Task: estimate the OFR2 result for AgSnF6 (silver tin fluoride) (P-1) (biaxial ε∥ = +1.5%, (001) plane).
Answer: density of states within about 0.2 eV of the Fermi energy 0.619 states/eV per atom

Task: estimate the GGA-PBEsol result for MgP4 (magnesium tetraphosphide) (P2_1/c) (under 10 GPa pressure).
Answer: lowest q = 0 optical phonon frequency ν_opt (minus sign if imaginary) 108.7 cm^-1

Q: What does r²SCAN give for intermetallic Y2Mn2Ga (Cmmm)?
A: The calculated density is 6.065 g/cm3, the mean NN distance is 2.542 Å, the a-axis lattice constant is 3.458 Å, the cell parameter along the b axis is 12.86 Å, the unit cell dimension c is 4.400 Å and the mean distance between the manganese site and the 9 closest atoms is 2.744 Å.

Q: What does GGA-PBEsol give for Ba2IrPdO6 (Fm-3m) (on the lattice of Ba2IrNiO6) (remark: doubtful)?
A: The lowest q = 0 optical phonon frequency ν_opt (minus sign if imaginary) is -139.5 cm^-1.

Task: estimate the GGA-PBEsol result for Mg2HgSeTe2 (Cm) (on the lattice of Cd2HgSeTe2) (remark: without LO-TO splitting).
Answer: highest optical phonon frequency at Γ 263 cm^-1

Task: estimate the HSE result for ordered Ge0.7Si0.3 (R3m).
Answer: ΔEf 0.02 eV per atom

Task: estimate the PBEsol+DMFT result for NbPdAl (I4mm).
Answer: calculated band-gap energy 0.00 eV

Q: What does PBEsol+D3(BJ) give for CuC4N2H4Cl2 (C2/m)?
A: The maximum local spin moment is 0.524 μ_B.

Measurements on GeO2 (P42/mnm) at ambient pressure find a volume of 9.21 Å³/atom (diffraction).
Task: estimate the rVV10 result for GeO2 (germanium dioxide) (Ibam) (under 6 GPa pressure) (remark: doubtful: it relaxed to a cell whose proportions differ from the given one's by over 8%).
Answer: atomic volume 12.1 Å3/atom

Q: What does BEEF-vdW give for MoSnS2Se2 (Pm)?
A: The atomic volume is 25.4 Å3/atom.

Task: estimate the DFT-LDA result for ZrHfN2O (I4mm) (+0.5% [110] uniaxial strain).
Answer: atomic volume 17.0 Å3/atom

Q: What does WC give for CsK2F3 (cesium potassium fluoride) (P-3m1)?
A: The atomic volume is 21.1 Å3/atom.

Task: estimate the GGA-PBEsol result for V2CSi (Pmn2_1).
Answer: lowest q = 0 optical phonon frequency ν_opt (minus sign if imaginary) 147.1 cm^-1, λ 0.339 and electron mean free path (EMFP) at 300 K 4.685 nm

Task: estimate the optB88-vdW result for rhombohedral tungsten disulfide (under uniaxial strain of -2.4% in the [1-100] direction, other dimensions fixed).
Answer: strain energy Es 8.468 meV per atom and longitudinal stress in uniaxial tension (+) or compression (−) -6.350 GPa

Q: What does PET-MAD-S 1.6 (machine-learned potential) give for ordered In0.5Al0.5P0.5As0.5 (P3m1) (under 2 GPa pressure)?
A: The atomic volume is 23.6 Å3/atom.

Q: What does r²SCAN give for intermetallic YCuSn (P4/nmm)?
A: The density of states within about 0.2 eV of the Fermi energy is 0.288 states/eV per atom, the intraband plasma frequency ωp (isotropic average) is 3.086 eV, the basal-plane Drude plasma energy ħω_p is 3.358 eV, the c-axis unscreened plasma energy is 2.452 eV, the orientationally averaged ρλ figure of merit is 28.97 10⁻¹⁶ Ω m² and the basal-plane resistivity scaling figure of merit (ρ0λ) is 25.54 10⁻¹⁶ Ω m².

Task: estimate the HISS result for In4SOTe4 (Imm2).
Answer: calculated band-gap energy 1.56 eV

Q: What does r²SCAN give for RaO (P63/mmc)?
A: The static relative permittivity is 25.5.

Task: estimate the rMS-RPBEl result for ordered HfS0.5Se0.5Te (P3m1) (remark: doubtful: it includes the strain energy of another functional's geometry).
Answer: ΔEf -1.09 eV per atom

Task: estimate the GGA-PBEsol result for Ge2Si (I-4m2).
Answer: lowest q = 0 optical phonon frequency ν_opt (minus sign if imaginary) 79.91 cm^-1, orientation-averaged phonon thermal conductivity at 300 K 47.50 W/m-K, in-plane (⊥ c) lattice thermal conductivity at 300 K 51.20 W/m-K and lattice thermal conductivity (κxx + κyy + κzz)/3 at 300 K with one isotope per element 54.13 W/m-K

Q: What does GGA-PBEsol give for YLuO2H2 (P-4m2) (on the lattice of LaYO2H2)?
A: The static relative permittivity is 25.7.

Task: estimate the AM05 result for TlGaMgSe2Te2 (C2).
Answer: atomic volume 31.2 Å3/atom

Q: What does mBEEF give for CdSn3SSe3 (R3m)?
A: The ΔEf is -0.36 eV per atom.

Task: estimate the GGA-PBEsol result for Pd5NiGeSi2 (Amm2).
Answer: calculated density 9.684 g/cm3, mean NN distance 2.404 Å, a-axis lattice constant 3.460 Å, cell parameter along the b axis 11.25 Å, unit cell dimension c 6.337 Å and mean distance between the nickel site and the 4 closest atoms 2.346 Å